| Compound | Space group | System | Functional | Remark | Result | measured |
|---|---|---|---|---|---|---|
| Rh2O3(II)-type Al2O3 | - | substitutional Sn on the Al site, 1 in 16 | HSE06 | - | theoretical largest spacing between adjacent energy levels near the Fermi level 4.179 eV; theoretical energy of the lowest unoccupied state relative to the highest occupied state 1.083 eV; net spin magnetization integrated over the cell 1 Bohr magnetons; maximum local spin moment 0.227 Bohr magnetons | undoped Al2O3 (phase not stated): band gap 8.8 eV |
| Cs3Li2Br5 (cesium lithium bromide) | Imm2, orthorhombic | neutral Li self-interstitial, 30-atom cell | PBEsol | doubtful | net spin magnetization integrated over the cell 0.435 Bohr magnetons; maximum local spin moment 0.028 Bohr magnetons | - |
| MoIr2 intermetallic | Pnma, orthorhombic | substitutional Pt on the Ir site (site 2 of 2), 1 in 16 | r2SCAN | - | lattice parameter a 4.782 Å; length of lattice vector b 4.383 Å; unit cell dimension c 8.340 Å; average distance from the impurity site to the 12 nearest atoms 2.753 Å; per-atom volume change ΔV/V_0 0.249 % | - |
| NiPSe3 | R-3, rhombohedral | - | optB88-vdW | not the ground state | magnetic moment 0.33 μB/atom | - |
| La6SbAs5 | C2/m, monoclinic | - | PET-OMAD-S (machine-learned potential) | - | E_f -1.33 eV per atom | - |
| ScIrBi | F-43m | (110) surface, 11.3 Å film | PET-OMAD-S (machine-learned potential) | - | surface energy σ 1.10 J/m² | - |
| NaSrBi | - | (10-10) film, about 7 Å thick (on the ordered crystal's own axes), with Ca for the outermost Sr | r2SCAN | - | theoretical energy band gap 0.54 eV | - |
| Mg2Sc2Pt3 intermetallic | R-3m, rhombohedral | (11-20) face, 9.1 Å film | LDA | - | E_vac − E_F 3.52 eV | - |
| TiTe2 (titanium telluride) | P6_3mc, hexagonal | 2D sheet, 1 layer | LDA | - | E_vac − E_F 5.15 eV | TiTe2 (1T-CdI2 type, P-3m1): work function 5.5 eV ((001) face, very-low-energy electron diffraction) |
| VMnAl2 intermetallic | - | film with its surfaces parallel to the (110) planes, about 12 Å thick, with In for the outermost Al | r2SCAN | doubtful | theoretical energy band gap 0.00 eV | - |
| FePtPdNi intermetallic | I-4m2, tetragonal | neutral Ni-on-Pd antisite, 32-atom cell | PBEsol | - | density of states N(E) averaged over approximately E_F ± 0.4 eV 1.051 states/eV per atom; spin polarisation of the electronic states near the Fermi level -33.90 %; net spin magnetization integrated over the cell 34.6 Bohr magnetons; maximum local spin moment 3.093 Bohr magnetons | - |
| Cs2IBr3F2 | I4mm | - | HSE06 | - | E_f -1.47 eV per atom | - |
| HfCr2Al5 intermetallic | C2/m, monoclinic | - | r²SCAN+rVV10 | - | density of states N(E) averaged over approximately E_F ± 0.4 eV 0.585 states/eV per atom | - |
| WMoSi2 (tungsten molybdenum silicide) | P4mm, tetragonal | (110) face, 13.4 Å film | PBEsol | - | E_vac − E_F 4.54 eV | - |
| InGaAsSb | Pmm2, orthorhombic | - | PBEsol | - | mass per unit volume 5.575 g cm⁻³; nearest-neighbor distance averaged over all atoms 2.582 Å; average nearest-neighbor distance around Ga (CN = 4) 2.579 Å; average nearest-neighbor distance around In (CN = 4) 2.710 Å | - |
| Y8ZnTe4Se3 | R-3m | neutral Te-on-Y antisite (next to 3 Se and 3 Te), 32-atom cell | r²SCAN+SOC | - | density of states N(E) averaged over approximately E_F ± 0.4 eV 0.338 states/eV per atom | - |
| SrCuBi intermetallic | P-6m2, hexagonal | substitutional Te on the Bi site, 1 in 8 | PBEsol | - | density of states N(E) averaged over approximately E_F ± 0.4 eV 0.305 states/eV per atom | - |
| AgZn2InTe4 | I-42m | - | HLE17 | - | theoretical largest spacing between adjacent energy levels near the Fermi level 1.180 eV; theoretical energy of the lowest unoccupied state relative to the highest occupied state 1.180 eV | - |
| Cs2RbNbOF5 | I4mm | (100) surface, 13.3 Å film | AM05 | doubtful: it includes the strain energy of another functional's geometry | surface energy σ 0.27 J/m² | - |
| Sc2RuCo intermetallic | Fm-3m, cubic | (110) face, 6.6 Å film | PET-OMat-S (machine-learned potential) | - | surface energy σ 1.75 J/m² | - |
| ThCr2Si2-type RbCo2Se2 | I4/mmm | (100) surface, 7.6 Å film | PBEsol | - | E_vac − E_F 3.36 eV | - |
| Mn2IrAl | F-43m | - | r2SCAN | - | density of states N(E) averaged over approximately E_F ± 0.4 eV 0.309 states/eV per atom; maximum local spin moment 4.010 Bohr magnetons | - |
| MgRh2Al intermetallic | P4/mmm, tetragonal | neutral Mg-on-Al antisite, 32-atom cell | r2SCAN | - | density of states N(E) averaged over approximately E_F ± 0.4 eV 0.321 states/eV per atom | - |
| Sc3Pt2Au intermetallic | P4/mmm, tetragonal | neutral vacancy on the Pt sublattice, 24-atom cell, from the pure elements | PBEsol | - | formation energy 2.59 eV | - |